Calculated properties

Q: What does DFT (LDA) give for Al3 As5 Ga4 P2 (Imm2, orthorhombic)?
A: The reciprocal of the direction-averaged inverse hole effective mass is 0.179 m_0.

Task: estimate the DFT (r2SCAN) result for HgPb4SSe4 (I4/m).
Answer: E_f -0.55 eV per atom

Task: estimate the DFT (r2SCAN) result for Co3 Cr1 (P6_3/mmc, hexagonal).
Answer: E_f 0.29 eV per atom

Q: What does DFT (r2SCAN) give for In1 Ni2 Pt1 (I-4m2, tetragonal)?
A: The average volume per atom is 14.0 A^3/atom.

Q: What does MGGAC give for Li3 Nb1 Se1 Te3 (R3m, rhombohedral)?
A: The reciprocal of the direction-averaged inverse hole effective mass is 1.104 m_0.

Q: What does hybrid DFT (HSE06) give for Ga2 Ir2 Mg1 (P4/mbm, tetragonal) (under 6 GPa pressure)?
A: The electronic DOS in a window of about ±0.2 eV centered on the Fermi energy is 0.190 states/eV per atom.

Q: What does DFT (PBEsol) give for Cl6 Cu1 In1 Ti1 (P312, trigonal) (biaxial ε_∥ = +0.75%, (0001) plane)?
A: The average volume per atom is 25.2 A^3/atom.

Q: What does PET-OMat-S (machine-learned potential) give for Ni2 O6 Y1 (P-31m, trigonal)?
A: The average volume per atom is 11.1 A^3/atom.

Task: estimate the r2SCAN+D4 result for beta-acetonitrile (C2H3N) (under 1 GPa pressure).
Answer: average electron effective mass 1.10 m_0

Q: What does DFT (LDA) give for Cd1 Mn1 Se2 (R3m, rhombohedral) (remark: not the ground state; doubtful: the gap is so narrow that the bands may be crossed or inverted)?
A: The calculated band gap is 0.02 eV.

Task: estimate the DFT (PBEsol) result for Zr2SnC MAX phase.
Answer: electronic DOS in a window of about ±0.2 eV centered on the Fermi energy 0.403 states/eV per atom, shear modulus (VRH average) 90.43 GPa, Young's modulus (Voigt–Reuss–Hill average) 223.2 GPa, elastic constant C11 250.4 GPa, elastic constant C12 67.08 GPa and elastic constant C13 93.46 GPa
Experiment gives it a Young's modulus of 178 GPa.

Q: What does WC give for Ag1 Ga1 S2 (P3m1, trigonal)?
A: The E_f is -0.42 eV per atom.
Experiment gives Ag1 Ga1 S2 (I-42d) a formation enthalpy of -302.8 kJ/mol, or -0.7846 eV/atom (298 K, EMF).

Q: What does DFT (PBEsol) give for P1 S2 Sc4 Se1 (P2/m, monoclinic) (+2% (100) biaxial strain, out-of-plane dimension fixed)?
A: The electronic DOS in a window of about ±0.2 eV centered on the Fermi energy is 0.447 states/eV per atom, the E(ε) − E(0) is 9.436 meV atom⁻¹ and the mean in-plane stress σ_∥ (positive = tensile) is 4.175 GPa.

Task: estimate the hybrid DFT (HSE06) result for Nb7Ge (Pm-3) (remark: without LO-TO splitting).
Answer: top zone-centre optical mode 272 cm-1

Task: estimate the DFT (r2SCAN) result for Mn1 Pd4 Ti3 (P4/mmm, tetragonal) (biaxial ε_∥ = -1.6%, (001) plane).
Answer: electronic DOS in a window of about ±0.2 eV centered on the Fermi energy 0.536 states/eV per atom, E(ε) − E(0) 4.181 meV atom⁻¹ and mean in-plane stress σ_∥ (positive = tensile) -2.792 GPa

Task: estimate the hybrid DFT (HSE06) result for Pt1 S8 Sn2 Ti1 (Cm, monoclinic).
Answer: calculated smallest valence-to-conduction band gap at the same k-point 1.102 eV

Task: estimate the N12 result for Al1 Ga1 S3 (R3m, rhombohedral).
Answer: calculated band gap 0.78 eV

Q: What does evGW0@PBEsol give for C10H10Cl2CdN6O2 (P-1)?
A: The calculated band gap is 5.43 eV.

Task: estimate the PET-OMat-S (machine-learned potential) result for Ge1 Mn4 Si1 Ta2 (P4/mmm, tetragonal).
Answer: lowest zone-center optical phonon frequency (negative if imaginary) 115.7 cm-1

Task: estimate the hybrid DFT (HSE06) result for Li3 S3 Te1 V1 (R3m, rhombohedral).
Answer: calculated smallest valence-to-conduction band gap at the same k-point 2.856 eV and reciprocal of the direction-averaged inverse hole effective mass 1.562 m_0

Q: What does LAK give for Rb2Al2BiAsH2 (Pm)?
A: The calculated band gap is 1.68 eV.

Q: What does PET-OMAD-S (machine-learned potential) give for Au1 Br2 Cs1 I1 (I4/mmm, tetragonal)?
A: The elastic constant C44 is 2.84 GPa and the Poisson's ratio (Voigt–Reuss–Hill average) is 0.287.

Task: estimate the r2SCAN+rVV10 result for In2Ge3S3Te3 (R3m).
Answer: calculated band gap 0.00 eV

Task: estimate the PET-OMat-S (machine-learned potential) result for Co3 Fe1 Ti12 (C2/m, monoclinic).
Answer: average volume per atom 14.9 A^3/atom

Q: What does r2SCAN+rVV10 give for Li1 O6 Sc1 Ti2 (R3, rhombohedral) (remark: doubtful)?
A: The reciprocal of the direction-averaged inverse hole effective mass is 3.005 m_0.

Task: estimate the MACE-MPA-0 (machine-learned potential) result for Fe1 Ni6 Zn1 (P4/mmm, tetragonal).
Answer: bulk modulus B_0 185 GPa

Q: What does mTASK give for monoclinic benzene (C6H6) (remark: doubtful)?
A: The average electron effective mass is 2.26 m_0.

Q: What does GAM give for Cs4 S1 Se1 Te4 Tl4 (P-1, triclinic) (biaxial ε_∥ = -1.5%, (001) plane)?
A: The average volume per atom is 46.9 A^3/atom.

Q: What does hybrid DFT (HSE06) give for Al1 Sn1 (P-6m2, hexagonal) (in the unit cell of InSn)?
A: The calculated band gap is 0.00 eV.

Q: What does r2SCAN-L give for Se1 Zn1 (zinc-blende starting geometry)?
A: The calculated smallest valence-to-conduction band gap at the same k-point is 1.602 eV.
Experiment gives Se1 Zn1 (F-43m) a band gap of 2.67 eV (zincblende).

Q: What does DFT (PBEsol) give for Ag2 Se2 Si1 Te2 Zn1 (C2, monoclinic)?
A: The mean Ag-site bond distance (CN = 4) is 2.657 Å.

Q: What does DFT (PBEsol) give for Ba1 Fe2 O6 Sr1 (P4/mmm, tetragonal) (collinear up-up-down state) (remark: doubtful)?
A: The ΔE vs. the FM-start solution is 33.42 meV per Fe atom.